orthorhombic ruthenium diboride / r²SCAN / calculated energy gap: 0.00 eV [observed: band gap 0 eV (orthorhombic layered, puckered boron honeycomb, metallic, no gap)]
gallium scandium nitride (GaScN2) (No. 156) / HSEsol / calculated energy gap: 3.44 eV
B2NP (P-4m2), +1.5% uniaxial strain along [001] / B3LYP / calculated energy gap: 2.30 eV
fcc Ca (Fm-3m), -3% biaxial strain in the (001) plane / DFT-LDA / calculated energy gap: 0.00 eV [observed: unstrained Ca (fcc, Fm-3m): band gap 0 eV (a metal, no gap)]
RbO3Br (No. 160), (0001) biaxial strain, ε = -1% / r²SCAN / calculated energy gap: 4.21 eV
zinc aluminate spinel, under 3 GPa / HSE06@PBE / calculated energy gap: 6.08 eV
indium triphosphide (InP3) (No. 166) / GGA-PBEsol / calculated energy gap: 0.00 eV
cesium tin arsenide (CsSnAs) (No. 186) / PBE0@PBE (remark: doubtful: the step to a band edge, which was taken from another method's bands, may not hold here) / calculated energy gap: 0.74 eV